Compound, Symmetry, Case, Functional, Remark, Result, measured
AgTaS3, Cmcm, "(110) surface, 9.7 Å film", WC, doubtful: it includes the strain energy of another functional's geometry, surface energy per unit area 0.98 J/m^2, -
L11 PdPt, -, "Li_Pd center, substituted fraction x = 1/16", LDA, doubtful, electronic DOS in a window of about ±0.4 eV centered on the Fermi energy 1.413 states/eV per atom, -
MgGaAlO4, "Imma, orthorhombic", "neutral H_i center, supercell size: 28 atoms, reference: pure elements", LDA, doubtful: it includes the strain energy of another functional's geometry, E_form 2.90 eV, -
titanium monosilicide, "Cmmm, orthorhombic", "Zr_Ti center, substituted fraction x = 1/16", GGA-PBEsol, -, electronic DOS in a window of about ±0.4 eV centered on the Fermi energy 0.595 states/eV per atom, -
MoSSe, "P6_3mc, hexagonal", "two-dimensional crystal, number of layers: 2", HSE06@PBE, -, computed band gap 1.38 eV, "MoSSe (Janus 1H monolayer, P3m1): optical gap = 1.75 eV (monolayer, 77 K, photoluminescence)"
half-Heusler MgPtSb, -, "neutral V_Pt center, 24-site supercell", GGA-PBE, -, mean outward NN displacement Δr around the defect -0.028 Å; maximum atomic displacement in the host lattice 0.070 Å, -
NaLi2Sb, "P6_3mc, hexagonal", -, LDA, -, conduction-band effective mass 0.33 mₑ, -
ordered Sn0.5Ge0.25Si0.25 (010) surface, "Cm, monoclinic", 11.0 Å thin film, GGA-PBEsol, -, ⟨d_NN⟩ 2.632 Å; height difference between the highest and lowest nuclei in the film 8.620 Å; minimum nearest-neighbour distance 2.489 Å, -
NaY2ScS4 (010) surface, "C2/m, monoclinic", 5.8 Å thin film, r²SCAN, doubtful: it includes the strain energy of another functional's geometry, surface energy per unit area 1.07 J/m^2, -
Ge3N4, P31c, "S substituting for N (site 3 of 4), 1 in 16", LDA, doubtful: it includes the strain energy of another functional's geometry, energy of substitution 3.38 eV, -
ordered Ga0.75Al0.25As, "Cm, monoclinic", "neutral V_Ga center (site 1 of 3), 32-site supercell", PBE+D3(BJ), "doubtful: the moment doesn't fit the electron count, so bands are partly filled on this k-mesh", net μ_spin per cell 0.576 μB; maximum local spin moment 0.221 μB, -
FeSi-type ruthenium monosilicide, "P2_13, cubic", "Al_Ru center, dopant: Al, 6.25%", GGA-PBEsol, -, unit-cell parameter a 4.693 Å; average distance from the dopant site to its 13 nearest neighbors 2.694 Å; volumetric strain based on volume per atom 0.177 %, -
ordered In0.2Ga0.8N, "I-4, tetragonal", -, HSE06@PBE, -, computed maximum gap around the Fermi energy 2.312 eV; computed energy of the lowest unoccupied state relative to the highest occupied state 2.312 eV, "In0.2Ga0.8N (alloy, P63mc): band gap = 2.4 eV (film, 298 K, n-type, corrected for Fermi energy using interpolated electron mass, resonant Raman scattering)"
ordered Hf0.2Zr0.8O2, "I4/mmm, tetragonal", "Y_Zr center (site 1 of 2), dopant: Y, 25%", GGA-PBE, doubtful, net μ_spin per cell 0.408 μB; maximum local spin moment 0.112 μB, -
BaCu3O4, Cmmm, "neutral Cu vacancy (site 2 of 2), 32-atom cell", LDA, -, mean outward NN displacement Δr around the defect 0.206 Å; maximum atomic displacement in the host lattice 0.233 Å, -
InAl3NAs3, "Cm, monoclinic", "neutral V_Al center (site 1 of 2), 32-site supercell", GGA-PBEsol, "doubtful: the moment doesn't fit the electron count, so bands are partly filled on this k-mesh", computed energy of the lowest unoccupied state relative to the highest occupied state 0.000 eV, -